Computed values

Within PBE, B$_2$AsSb (R3m, No. 160) is found to have a density ρ of 5.591 g/cm3, a nearest-neighbor distance averaged over all atoms of 2.134 angstrom, a cell length a of 3.577 angstrom, a lattice constant c of 17.55 angstrom and a ⟨d$_{NN}$⟩ (B site, 4-fold coordination) of 2.193 angstrom.
Within rVV10, VSTe (P3m1) is found to have a density ρ of 5.247 g/cm3, a nearest-neighbor distance averaged over all atoms of 2.533 angstrom, a cell length a of 3.503 angstrom, a lattice constant c of 25.08 angstrom and an average first-shell bond length around the V site of 2.499 angstrom.
Within PBE, MoVSi$_2$ (Cmmm, No. 65) is found to have a density ρ of 6.088 g/cm3, a nearest-neighbor distance averaged over all atoms of 2.489 angstrom, a cell length a of 3.290 angstrom, a b-axis length of 4.441 angstrom, a lattice constant c of 7.582 angstrom and a ⟨d$_{NN}$⟩ (Mo site, 12-fold coordination) of 2.757 angstrom.
Within PBE+D3(BJ), W$_3$TiSe$_4$Te$_4$ (Pmm2, No. 25) is found to have a density ρ of 8.849 g/cm3, a nearest-neighbor distance averaged over all atoms of 2.597 angstrom, a cell length a of 3.419 angstrom, a b-axis length of 13.12 angstrom, a lattice constant c of 5.963 angstrom and a ⟨d$_{NN}$⟩ (Ti site, 6-fold coordination) of 2.622 angstrom.
Within PBE, HfZrMo4 (F-43m) (-1% uniaxial strain along [001]) is found to have a density ρ of 9.955 g/cm3, a nearest-neighbor distance averaged over all atoms of 2.824 angstrom, a shortest Hf–neighbor distance in the first coordination shell of 3.123 angstrom, a longest Hf–X distance (X = first-shell neighbor) of 3.284 angstrom and a strain averaged over the two transverse directions of 0.371 %.
Within r2SCAN, VCuCl$_2$F (P2/m, No. 10) (remark: not the ground state) is found to have a density ρ of 3.772 g/cm3, a nearest-neighbor distance averaged over all atoms of 2.251 angstrom, a cell length a of 4.018 angstrom, a b-axis length of 3.474 angstrom, a lattice constant c of 6.676 angstrom and a β (conventional cell) of 105.1 deg.
Within PBE, cubic Y2O3 (Ia-3) (-1.5% biaxial strain in the (001) plane) is found to have a density ρ of 5.033 g/cm3, a nearest-neighbor distance averaged over all atoms of 2.248 angstrom, a shortest O–neighbor distance in the first coordination shell of 2.241 angstrom, a longest O–X distance (X = first-shell neighbor) of 2.343 angstrom and a strain along the (001) plane normal of 1.446 %. Experimentally, unstrained Y2O3 (bcc, Ia-3) has a density of 5.03 g/cm³.
Ir$_3$MgN (Pm$\bar{3}$m, No. 221) was studied in PBE, where its density ρ equals 14.84 g/cm3, its nearest-neighbor distance averaged over all atoms equals 2.219 angstrom, its cell length a equals 4.098 angstrom and its ⟨d$_{NN}$⟩ (Mg site, 12-fold coordination) equals 2.898 angstrom.
Ga$_2$NAs (R3m, No. 160) was studied in PBEsol, where its density ρ equals 5.679 g/cm3, its nearest-neighbor distance averaged over all atoms equals 2.091 angstrom, its cell length a equals 3.575 angstrom, its lattice constant c equals 18.10 angstrom and its ⟨d$_{NN}$⟩ (N site, 4-fold coordination) equals 2.082 angstrom.
Pd$_2$Pt$_3$ (I4/mmm, No. 139) was studied in PBE, where its density ρ equals 17.13 g/cm3, its nearest-neighbor distance averaged over all atoms equals 2.793 angstrom, its cell length a equals 2.801 angstrom, its lattice constant c equals 19.71 angstrom and its ⟨d$_{NN}$⟩ (Pt site, 12-fold coordination) equals 2.798 angstrom.
Within PBEsol, LiScVS$_4$ (P2/m, No. 10) is found to have a density ρ of 3.112 g/cm3, a nearest-neighbor distance averaged over all atoms of 2.423 angstrom, a cell length a of 5.950 angstrom, a b-axis length of 3.460 angstrom, a lattice constant c of 6.284 angstrom and a β (conventional cell) of 107.6 deg.
Within PBEsol, Li2BaSrCl6 (P4/mmm) is found to have a density ρ of 3.479 g/cm3, a nearest-neighbor distance averaged over all atoms of 2.568 angstrom, a cell length a of 4.760 angstrom, a lattice constant c of 9.509 angstrom and a ⟨d$_{NN}$⟩ (Cl site, 2-fold coordination) of 2.379 angstrom.
Within PBE, B2 CoFe (Pm$\bar{3}$m, No. 221) (-1% biaxial strain in the (001) plane) is found to have a density ρ of 8.381 g/cm3, a nearest-neighbor distance averaged over all atoms of 2.454 angstrom, a shortest Fe–neighbor distance in the first coordination shell of 2.454 angstrom, a longest Fe–X distance (X = first-shell neighbor) of 2.454 angstrom and a strain along the (001) plane normal of 1.139 %. Experiment gives unstrained CoFe (wairauite, Pm-3m) a density of 8.2 g/cm³.
AgIn (Pm$\bar{3}$m, No. 221) was studied in PBE, where its density ρ equals 8.487 g/cm3, its nearest-neighbor distance averaged over all atoms equals 3.047 angstrom, its cell length a equals 3.519 angstrom and its shortest interatomic distance involving Ag equals 3.047 angstrom.
Within r2SCAN, CuAlSSe (Pmm2, No. 25) is found to have a density ρ of 4.216 g/cm3, a nearest-neighbor distance averaged over all atoms of 2.309 angstrom, a cell length a of 3.768 angstrom, a b-axis length of 3.842 angstrom, a lattice constant c of 5.485 angstrom and a ⟨d$_{NN}$⟩ (Al site, 4-fold coordination) of 2.342 angstrom.
Pb2MgF6 (I4/mmm) was studied in PBE, where its density ρ equals 7.186 g/cm3, its nearest-neighbor distance averaged over all atoms equals 2.221 angstrom, its cell length a equals 3.955 angstrom, its lattice constant c equals 16.33 angstrom and its ⟨d$_{NN}$⟩ (Mg site, 6-fold coordination) equals 1.985 angstrom.
Within PBE, Ba$_2$PbSnO$_6$ (P4/mmm, No. 123) is found to have a density ρ of 7.466 g/cm3, a nearest-neighbor distance averaged over all atoms of 2.280 angstrom, a cell length a of 6.029 angstrom, a lattice constant c of 4.263 angstrom and a ⟨d$_{NN}$⟩ (Sn site, 5-fold coordination) of 2.087 angstrom.
Within PBE, Na2La2Sb2O (Imm2) is found to have a density ρ of 5.039 g/cm3, a nearest-neighbor distance averaged over all atoms of 2.722 angstrom, a cell length a of 4.698 angstrom, a b-axis length of 4.773 angstrom, a lattice constant c of 17.15 angstrom and an average first-shell bond length around the Na site of 3.392 angstrom.
Within r2SCAN, Al2GaInSb4 (P1) (50% unlike-species pairs, P1 ordering) is found to have a density ρ of 4.906 g/cm3, a nearest-neighbor distance averaged over all atoms of 2.681 angstrom, a cell length a of 7.661 angstrom, a b-axis length of 8.856 angstrom and a lattice constant c of 8.863 angstrom.
Within PBE+D3(BJ), BiTaSe4 (P2/m) is found to have a density ρ of 7.738 g/cm3, a nearest-neighbor distance averaged over all atoms of 2.641 angstrom, a cell length a of 5.829 angstrom, a b-axis length of 3.733 angstrom, a lattice constant c of 6.967 angstrom and a β (conventional cell) of 92.46 deg.
Within PBE, InBAlN$_3$ (Cm, No. 8) is found to have a density ρ of 4.930 g/cm3, a nearest-neighbor distance averaged over all atoms of 1.722 angstrom, a cell length a of 12.52 angstrom, a b-axis length of 3.025 angstrom, a lattice constant c of 7.151 angstrom and a β (conventional cell) of 104.5 deg.
Within PBE, marcasite-type nickel diantimonide is found to have a density ρ of 7.742 g/cm3, a nearest-neighbor distance averaged over all atoms of 2.557 angstrom, a cell length a of 5.252 angstrom, a b-axis length of 6.366 angstrom, a lattice constant c of 3.878 angstrom and a ⟨d$_{NN}$⟩ (Ni site, 6-fold coordination) of 2.583 angstrom. Measurements on it find a density of 7.979 g/cm³ (marcasite, 298 K) and a = 5.184, b = 6.318, c = 3.481 Å (diffraction, on the paper's own axes).
Within PBEsol, LiFeSbO$_4$ (Pnma, No. 62) (remark: not the ground state) is found to have a density ρ of 4.992 g/cm3, a nearest-neighbor distance averaged over all atoms of 1.961 angstrom, a cell length a of 10.65 angstrom, a b-axis length of 5.947 angstrom, a lattice constant c of 5.218 angstrom and a ⟨d$_{NN}$⟩ (Sb site, 4-fold coordination) of 1.958 angstrom.
Within PBEsol, MnPbSTe (R3m, No. 160) (remark: not the ground state) is found to have a density ρ of 5.436 g/cm3, a nearest-neighbor distance averaged over all atoms of 2.546 angstrom, a cell length a of 4.573 angstrom, a lattice constant c of 21.34 angstrom and a ⟨d$_{NN}$⟩ (Mn site, 4-fold coordination) of 2.642 angstrom.
Within PBEsol, Mg3HgSTe3 (P3m1) is found to have a density ρ of 4.646 g/cm3, a nearest-neighbor distance averaged over all atoms of 2.658 angstrom, a cell length a of 4.453 angstrom, a lattice constant c of 14.32 angstrom and a ⟨d$_{NN}$⟩ (Mg site, 4-fold coordination) of 2.698 angstrom.
ZrReS$_2$Te$_2$ (P$\bar{6}$m2, No. 187) was studied in PBE+D3(BJ), where its density ρ equals 7.466 g/cm3, its nearest-neighbor distance averaged over all atoms equals 2.632 angstrom, its cell length a equals 3.528 angstrom, its lattice constant c equals 12.31 angstrom and its ⟨d$_{NN}$⟩ (Zr site, 6-fold coordination) equals 2.575 angstrom.
Within PBEsol, CdCuO2 (P-4m2) is found to have a density ρ of 7.357 g/cm3, a nearest-neighbor distance averaged over all atoms of 2.020 angstrom, a cell length a of 3.797 angstrom, a lattice constant c of 3.256 angstrom and a ⟨d$_{NN}$⟩ (Cu site, 4-fold coordination) of 1.928 angstrom.
Within PBEsol, Li2Sn2C3 (R3m) is found to have a density ρ of 4.916 g/cm3, a nearest-neighbor distance averaged over all atoms of 2.160 angstrom, a cell length a of 3.492 angstrom, a lattice constant c of 27.57 angstrom and an average first-shell bond length around the Li site of 2.204 angstrom.
Within r2SCAN, CaSn (Cmcm, No. 63) is found to have a density ρ of 4.334 g/cm3, a nearest-neighbor distance averaged over all atoms of 3.090 angstrom, a cell length a of 4.823 angstrom, a b-axis length of 11.53 angstrom, a lattice constant c of 4.376 angstrom and a ⟨d$_{NN}$⟩ (Sn site, 9-fold coordination) of 3.255 angstrom. Measurements on it find a = 4.81, b = 11.54, c = 4.35 Å (base-centered orthorhombic Cmcm, single crystal, single-crystal X-ray diffraction, on the paper's own axes).
Within PBEsol, TcO2 (P42/mnm) is found to have a density ρ of 6.918 g/cm3, a nearest-neighbor distance averaged over all atoms of 1.923 angstrom, a cell length a of 4.786 angstrom, a lattice constant c of 2.722 angstrom and a shortest interatomic distance involving Tc of 1.923 angstrom. Measurements on TcO2 (P21/c) find a density of 6.9 g/cm³.
wurtzite ZnSe (P63mc) was studied in PBE, where its density ρ equals 5.083 g/cm3, its nearest-neighbor distance averaged over all atoms equals 2.482 angstrom, its cell length a equals 4.048 angstrom, its lattice constant c equals 6.646 angstrom and its ⟨d$_{NN}$⟩ (Zn site, 4-fold coordination) equals 2.483 angstrom. As measured, it has a density of 5.26 g/cm³ (wurtzite, 300 K) and a = 4, c = 6.54 Å (hexagonal).
Tl$_4$C$_2$TeSe (R3m, No. 160) was studied in PBEsol, where its density ρ equals 8.581 g/cm3, its nearest-neighbor distance averaged over all atoms equals 2.410 angstrom, its cell length a equals 4.036 angstrom, its lattice constant c equals 86.28 angstrom and its average first-shell bond length around the Tl site equals 2.327 angstrom.